DFT results

When WTa$_3$ in P4/mmm, tetragonal (on the lattice of WMo3) is calculated with PBEsol, the phonon contribution to the basal-plane electrical resistivity at 300 K is 6.714 μΩ cm, the c-axis ρ$_e$-ph at 300 K is 6.840 μΩ cm, the dimensionless electron–phonon coupling λ$_{el}$-ph is 0.554 and the electron mean free path at 300 K is 7.925 nm.
We ran PBEsol on TaGa3 in I4/mmm and found that its phonon contribution to the basal-plane electrical resistivity at 300 K is 26.82 μΩ cm, its c-axis ρ$_e$-ph at 300 K is 29.29 μΩ cm, its dimensionless electron–phonon coupling λ$_{el}$-ph is 0.168 and its electron mean free path at 300 K is 17.32 nm.
We ran PBEsol on Nb$_2$CSn in P6$_3$/mmc, hexagonal (on the lattice of Nb2CAs) and found that its phonon contribution to the basal-plane electrical resistivity at 300 K is 15.69 μΩ cm, its c-axis ρ$_e$-ph at 300 K is 14.07 μΩ cm, its dimensionless electron–phonon coupling λ$_{el}$-ph is 0.290 and its electron mean free path at 300 K is 11.12 nm. In experiments on unstrained Nb2CSn (211 MAX phase, P63/mmc), the resistivity is 57.7 μΩ cm (300 K). In experiments on unstrained Nb2CSn (P63/mmc), the resistivity is 58 μΩ cm (300 K).
When vanadium nitride (VN) in P$\bar{6}$2m, hexagonal (on the lattice of TaN) is calculated with r²SCAN, the phonon contribution to the basal-plane electrical resistivity at 300 K is 43.99 μΩ cm, the c-axis ρ$_e$-ph at 300 K is 90.40 μΩ cm and the electron mean free path at 300 K is 4.763 nm. As measured, unstrained VN (Fm-3m) has a resistivity of 85 μΩ cm (295 K, handbook value).
When ScAuGe in P63mc (+1% biaxial strain in the (0001) plane) is calculated with PBEsol (remark: doubtful), the phonon contribution to the basal-plane electrical resistivity at 300 K is 47.98 μΩ cm, the c-axis ρ$_e$-ph at 300 K is 123.8 μΩ cm, the dimensionless electron–phonon coupling λ$_{el}$-ph is 0.187 and the electron mean free path at 300 K is 34.18 nm. Measurements on unstrained ScAuGe (P63mc) find a resistivity of 60 μΩ cm (polycrystal, 300 K).
We ran PBEsol on LiMg in P4/mmm, tetragonal (1 + 1 superlattice) and found that its phonon contribution to the basal-plane electrical resistivity at 300 K is 6.725 μΩ cm, its c-axis ρ$_e$-ph at 300 K is 6.690 μΩ cm, its dimensionless electron–phonon coupling λ$_{el}$-ph is 0.311 and its electron mean free path at 300 K is 15.59 nm.
When D019 MoIr$_3$ is calculated with PBEsol, the phonon contribution to the basal-plane electrical resistivity at 300 K is 13.72 μΩ cm, the c-axis ρ$_e$-ph at 300 K is 13.57 μΩ cm, the dimensionless electron–phonon coupling λ$_{el}$-ph is 0.365 and the electron mean free path at 300 K is 7.774 nm.
We ran PBEsol on CuAl2-type Ta2Ni in I4/mcm and found that its phonon contribution to the basal-plane electrical resistivity at 300 K is 52.76 μΩ cm, its c-axis ρ$_e$-ph at 300 K is 36.91 μΩ cm, its dimensionless electron–phonon coupling λ$_{el}$-ph is 0.618 and its electron mean free path at 300 K is 2.454 nm.
When D022 NbGa$_3$ (-1.5% biaxial strain in the (001) plane) is calculated with PBEsol, the phonon contribution to the basal-plane electrical resistivity at 300 K is 20.84 μΩ cm, the c-axis ρ$_e$-ph at 300 K is 18.43 μΩ cm, the dimensionless electron–phonon coupling λ$_{el}$-ph is 0.099 and the electron mean free path at 300 K is 27.60 nm.
When dihafnium silicide (Hf$_2$Si) in I4/mcm, tetragonal is calculated with PBEsol, the phonon contribution to the basal-plane electrical resistivity at 300 K is 34.05 μΩ cm, the c-axis ρ$_e$-ph at 300 K is 13.56 μΩ cm, the dimensionless electron–phonon coupling λ$_{el}$-ph is 0.248 and the electron mean free path at 300 K is 9.328 nm.
When VGeSi in I4mm, tetragonal is calculated with r²SCAN, the phonon contribution to the basal-plane electrical resistivity at 300 K is 11.87 μΩ cm, the c-axis ρ$_e$-ph at 300 K is 15.45 μΩ cm, the dimensionless electron–phonon coupling λ$_{el}$-ph is 0.261 and the electron mean free path at 300 K is 9.850 nm.
When L11 PtCu in R-3m (+4.5% uniaxial strain along [0001]) is calculated with r²SCAN, the phonon contribution to the basal-plane electrical resistivity at 300 K is 3.348 μΩ cm, the c-axis ρ$_e$-ph at 300 K is 4.849 μΩ cm, the dimensionless electron–phonon coupling λ$_{el}$-ph is 0.180 and the electron mean free path at 300 K is 23.37 nm.
When H-phase Ti$_2$AlN (+2.4% biaxial strain in the (0001) plane, other dimensions held) is calculated with PBEsol, the phonon contribution to the basal-plane electrical resistivity at 300 K is 19.63 μΩ cm, the c-axis ρ$_e$-ph at 300 K is 26.56 μΩ cm, the dimensionless electron–phonon coupling λ$_{el}$-ph is 0.294 and the electron mean free path at 300 K is 7.516 nm. In the lab, unstrained Ti2AlN (P63/mmc) shows a resistivity of 34.3 μΩ cm (300 K, residual resistivity ratio 2.8).
We ran r²SCAN on hexagonal rhenium diboride (-0.5% uniaxial strain along [0001]) and found that its phonon contribution to the basal-plane electrical resistivity at 300 K is 12.46 μΩ cm, its c-axis ρ$_e$-ph at 300 K is 2.914 μΩ cm, its dimensionless electron–phonon coupling λ$_{el}$-ph is 0.226 and its electron mean free path at 300 K is 18.11 nm.
When cubic rhenium trioxide in Pm$\bar{3}$m, cubic (+2.4% biaxial strain in the (001) plane) is calculated with PBEsol (remark: doubtful), the phonon contribution to the basal-plane electrical resistivity at 300 K is 6.952 μΩ cm, the c-axis ρ$_e$-ph at 300 K is 5.910 μΩ cm, the dimensionless electron–phonon coupling λ$_{el}$-ph is 0.219 and the electron mean free path at 300 K is 21.55 nm. Experiment gives unstrained ReO3 (Pm-3m) a resistivity of 6.95 μΩ cm (300 K).
When Hf$_2$TaC$_3$ in P$\bar{3}$m1, trigonal is calculated with PBEsol, the phonon contribution to the basal-plane electrical resistivity at 300 K is 18.31 μΩ cm, the c-axis ρ$_e$-ph at 300 K is 16.65 μΩ cm, the dimensionless electron–phonon coupling λ$_{el}$-ph is 0.446, the electron mean free path at 300 K is 7.803 nm and the lowest q = 0 optical phonon frequency ν$_{opt}$ (minus sign if imaginary) is 107.1 cm⁻¹.
We ran PBEsol on titanium monosulfide (TiS) in P4/nmm, tetragonal and found that its phonon contribution to the basal-plane electrical resistivity at 300 K is 29.67 μΩ cm, its c-axis ρ$_e$-ph at 300 K is 220.6 μΩ cm and its electron mean free path at 300 K is 2.339 nm.
When Hf2Al in I4/mcm (on the lattice of Hf2Ni) is calculated with PBEsol, the phonon contribution to the basal-plane electrical resistivity at 300 K is 35.99 μΩ cm, the c-axis ρ$_e$-ph at 300 K is 26.43 μΩ cm, the dimensionless electron–phonon coupling λ$_{el}$-ph is 0.529 and the electron mean free path at 300 K is 3.676 nm.
When rutile-type iridium oxide (at 1.5 GPa) is calculated with PBEsol, the phonon contribution to the basal-plane electrical resistivity at 300 K is 6.834 μΩ cm, the c-axis ρ$_e$-ph at 300 K is 11.10 μΩ cm, the dimensionless electron–phonon coupling λ$_{el}$-ph is 0.156 and the electron mean free path at 300 K is 16.52 nm. Experiment gives IrO2 (rutile, P42/mnm) at ambient pressure a resistivity of 28 μΩ cm (single crystal, in the basal plane, 300 K, resistivity) and a resistivity of 49 μΩ cm (single crystal, along c, 300 K, resistivity).
We ran r²SCAN on LaTe in P63/mmc and found that its phonon contribution to the basal-plane electrical resistivity at 300 K is 58.94 μΩ cm, its c-axis ρ$_e$-ph at 300 K is 25.09 μΩ cm, its dimensionless electron–phonon coupling λ$_{el}$-ph is 0.283 and its electron mean free path at 300 K is 6.729 nm. Experimentally, LaTe (NaCl type, Fm-3m) has a resistivity of 50 μΩ cm.
We ran PBEsol on AlB2-type niobium diboride in P6/mmm, hexagonal (remark: doubtful) and found that its phonon contribution to the basal-plane electrical resistivity at 300 K is 8.628 μΩ cm, its c-axis ρ$_e$-ph at 300 K is 8.399 μΩ cm and its dimensionless electron–phonon coupling λ$_{el}$-ph is 0.686. When it is measured, the resistivity is 32 μΩ cm (AlB2 type, 298 K), the resistivity is 32 μΩ cm (hexagonal) and the electron–phonon coupling constant is 0.36 (polycrystal, by McMillan's formula, McMillan formula from calorimetric Tc and Debye temperature).
When VWGe$_4$ in P4/mmm, tetragonal is calculated with PBEsol, the phonon contribution to the basal-plane electrical resistivity at 300 K is 15.83 μΩ cm, the c-axis ρ$_e$-ph at 300 K is 46.89 μΩ cm, the dimensionless electron–phonon coupling λ$_{el}$-ph is 0.199 and the electron mean free path at 300 K is 9.401 nm.
We ran r²SCAN on hcp Y in P63/mmc and found that its phonon contribution to the basal-plane electrical resistivity at 300 K is 89.88 μΩ cm, its c-axis ρ$_e$-ph at 300 K is 36.64 μΩ cm, its dimensionless electron–phonon coupling λ$_{el}$-ph is 0.708 and its electron mean free path at 300 K is 1.982 nm. Measurements on Y (P63/mmc) find a resistivity of 72.5 μΩ cm (single crystal, in the basal plane, 298 K), a resistivity of 35 μΩ cm (hexagonal, along c) and an electron–phonon coupling constant of 0.3 (α).
We ran PBEsol on fcc palladium (+2.4% uniaxial strain along [001], other dimensions held) and found that its phonon contribution to the basal-plane electrical resistivity at 300 K is 9.262 μΩ cm, its c-axis ρ$_e$-ph at 300 K is 9.030 μΩ cm, its dimensionless electron–phonon coupling λ$_{el}$-ph is 0.368 and its electron mean free path at 300 K is 6.920 nm. Measurements on unstrained Pd (Fm-3m) find a resistivity of 10.7 μΩ cm (99.9% purity) and a resistivity of 10.8 μΩ cm (bulk value).